DFT-r2SCAN run on Sc₂Ni₂N₃Cl₃ (space group #187) finished: magnetic moment per atom = 0.32 μB per atom
DFT-PBEsol run on natisite-type lithium titanium silicate, +0.75% biaxial strain in the (001) plane finished: cell length a = 6.482 Å, c = 4.340 Å, density ρ = 3.093 g cm⁻³, mean nearest-neighbor separation = 1.747 Å, distance from silicon to the closest atom in its first coordination shell = 1.641 Å, largest Si–ligand distance in the first coordination shell = 1.641 Å [lab value: unstrained Li2TiSiO5 (P4/nmm): a = 6.438, c = 4.4 Å (X-ray powder diffraction)]
DFT-HSE06 run on ordered BiOCl₀.₅Br₀.₅, two-dimensional crystal finished: calculated bandgap = 3.59 eV
LDA (VWN) run on Pd₃Bi₂S₂ (space group #166), +3.6% shear strain between [0001] and [1-100] finished: near-Fermi-level density of states (DOS, window half-width ≈ 0.2 eV) = 0.452 states/eV per atom
DFT-r2SCAN run on Cr₃MnGaSn (space group #99), on the lattice of Cr3MnGaAl finished: near-Fermi-level density of states (DOS, window half-width ≈ 0.2 eV) = 0.710 states/eV per atom
DFT-PBEsol run on ordered GaP₀.₅Sb₀.₅ (space group #115), P-4m2 order with 50% unlike pairs finished: formation energy = -0.19 eV/atom
DFT-PBE run on LiErSe₂ (space group #166), +2.4% biaxial strain in the (0001) plane, other dimensions held finished: mean Fermi speed = 0.883 10⁵ m/s, maximum spin magnetic moment on a single atom = 2.704 μ_B, strain-induced change in total energy = 7.677 meV atom⁻¹, ⟨σ∥⟩ (tension positive) = 2.257 GPa
PBE+D3(BJ) run on ε-indium monoselenide finished: V/N = 29.3 A^3/atom
PET-OMAD-S+D3(BJ) (machine-learned potential) run on MgZrCSe (space group #156) finished: lowest q = 0 optical phonon frequency ν_opt (minus sign if imaginary) = 83.40 cm^-1
DFT-PBE run on KFeCr2O8 (space group C2/m), -2% biaxial strain in the (001) plane finished: calculated bandgap = 0.39 eV
DFT-PBE run on MoCrGe₂S₂ (space group #10) finished: magnetic moment per atom = 0.00 μB per atom
DFT-PBE run on monoclinic lithium zirconate, +0.5% biaxial strain in the (001) plane finished: cell length a = 5.482 Å, cell parameter along the b axis = 9.121 Å, c = 5.454 Å, density ρ = 4.052 g cm⁻³, mean nearest-neighbor separation = 2.084 Å, distance from lithium to the closest atom in its first coordination shell = 2.057 Å [lab value: Li2ZrO3 (C2/c): a = 5.427, b = 9.031, c = 5.423 Å (powder X-ray diffraction, on the paper's own axes); unstrained Li2ZrO3 (C2/c): density = 4.15 g/cm³]
DFT-r2SCAN run on RuPd (space group #123) finished: V/N = 14.2 A^3/atom
PBE+D3(BJ) run on SbGaSe₂Te (space group #12) finished: near-Fermi-level density of states (DOS, window half-width ≈ 0.2 eV) = 0.309 states/eV per atom
PW91 run on scandium aluminate (space group #155), on the lattice of InAlO3 finished: harmonic mean of the directional hole effective masses = 1.148 m_e
DFT-PBEsol run on IrCo₂ (space group #164), +1.6% biaxial strain in the (0001) plane finished: cell length a = 2.651 Å, c = 12.00 Å, density ρ = 14.10 g cm⁻³, mean nearest-neighbor separation = 2.463 Å, distance from iridium to the closest atom in its first coordination shell = 2.555 Å, largest Ir–ligand distance in the first coordination shell = 2.723 Å
PET-OMAD-S (machine-learned potential) run on In2CS (space group P3m1) finished: formation energy = 0.26 eV/atom
DFT-r2SCAN run on Ga₂BAs₃ (space group #156), +1% biaxial strain in the (0001) plane (remark: without LO-TO splitting) finished: ω_max(Γ) = 642 cm^-1
PBEsol+D3(BJ) run on ordered Na₀.₇₅Li₀.₂₅S (space group #156), -2% biaxial strain in the (0001) plane finished: V/N = 18.7 A^3/atom
DFT-r2SCAN run on Sr2TlAsI2 (space group P-6m2), +2.25% biaxial strain in the (0001) plane finished: calculated bandgap = 0.48 eV
DFT-PBEsol run on aluminum nitride finished: V/N = 10.5 A^3/atom [lab value: volume = 10.43 Å³/atom (diffraction)]
PBE0@PBE run on GeSi₂N₄ (space group #74), +1.2% uniaxial strain along [100] finished: calculated bandgap = 3.80 eV
DFT-PBEsol run on MoWS3Se, sheet (remark: doubtful) finished: conduction band minimum below the vacuum level = 4.17 eV
DFT-PBEsol run on PdCu4Al4Sn (space group Cm) finished: calculated bandgap = 0.00 eV